Calculated properties

r2SCAN meta-GGA gives triclinic TaNbMo2As8 (P1) a mean nearest-neighbour (NN) distance of tantalum for a coordination number of 11 of 2.844 Å. LAK gives monoclinic Sc2BiSbSe4Te2 (Cm) an orientationally averaged effective hole mass (harmonic average) of 0.207 m0. LAK predicts that cubic ordered AlAs0.75P0.25 (P-43m) has a Vickers hardness predicted by an empirical model of 7.603 GPa, a v_L (polycrystal) of 6.618 km s⁻¹, a transverse sound velocity v_t of the polycrystalline aggregate of 3.900 km s⁻¹ and a Θ_D (elastic) of 453.8 K. DFT (PBE) predicts that ZnGeO3 (C2/m) has a volume per atom of 11.8 A^3/atom. DFT-LDA gives a two-dimensional structure of B4PN3 an ionization potential (IP) of 5.51 eV. DFT (PBEsol) gives a (11-20)-oriented trigonal ordered Mg0.5Zn0.5Se surface (P3m1) (film thickness 4.1 Å) an ionization potential (IP) of 6.25 eV. PBE+D3(BJ) predicts that a two-dimensional structure of monoclinic ordered In0.75Ga0.25Se (Pm) (2 layers thick) has an energy of cleavage of 0.31 J/m². DFT (PBEsol) gives a (100)-oriented t-zirconium dioxide surface (film thickness 5.4 Å) an ionization potential (IP) of 4.76 eV. r2SCAN meta-GGA predicts that a V_Ta^{0} center in trigonal Ta2WNb3C3N3 (P31m) (36 atoms/cell) (remark: doubtful: the average over energy may be far from the value at the Fermi level itself, and can even change the other way) has a density of electronic states g(E) within roughly 0.4 eV on either side of the Fermi level of 0.341 states/eV per atom. DFT (PBEsol) gives the (11-20) surface of ZrTiC2 (R-3m) (6.4 Å film) a mean nearest-neighbour (NN) spacing of 2.060 Å, a slab thickness between the outermost nuclei of 4.726 Å and a shortest nearest-neighbor distance of 2.014 Å. DFT (PBE) predicts that a Se_S^{0} center (6-fold site) in a sheet of ordered Sc2S1.5Se1.5 (20 atoms/cell) has an electron affinity of 4.94 eV. r2SCAN meta-GGA predicts that orthorhombic Ti2IrNiSi2 (Pmn21) has a density of electronic states g(E) within roughly 0.4 eV on either side of the Fermi level of 0.602 states/eV per atom. DFT (PBE) gives a C_Ge center (site 1 of 6) in trigonal ordered Sn0.25Si0.25Ge0.5 (P3m1) (sublattice concentration 1/18) an a of 4.125 Å, a c of 20.35 Å, a mean dopant–neighbour distance over the 4 closest atoms of 2.132 Å and a change in cell volume per atom of -3.303 %. r2SCAN meta-GGA predicts that a (10-10)-oriented trigonal In3Al3P3Sb2As surface (P31m) (film thickness 12.6 Å) has a surface energy per unit area of 0.33 J/m². PET-OMat-S (machine-learned potential) gives a (110)-oriented δ-titanium nitride surface (film thickness 10.5 Å) a surface energy per unit area of 2.67 J/m². GW (G0W0@PBE) gives hexagonal diamond silicon (P63/mmc) a calculated energy gap of 0.94 eV. Experiment gives Si (P63/mmc) a band gap of 1.2 eV (4-layer polytype, optical transmission).